Simulation summary

Compound; Symmetry; Theory; Remark; Average volume per atom [Å^3/atom]; experiment
NaLiCoSnO4; P2/m; HISS; -; 10.7; -
Bi2Te3; C2/m; r2SCAN+D4; -; 35.3; Bi2Te3 (R-3m): volume 33.95 Å³/atom (diffraction)
MgZnCdGe3As6; P1; HSE12s; -; 24.2; -
CrMn2Pt; P4/mmm; DFT (r2SCAN); doubtful: it relaxed to a cell whose proportions differ from the given one's by over 8%; 15.6; -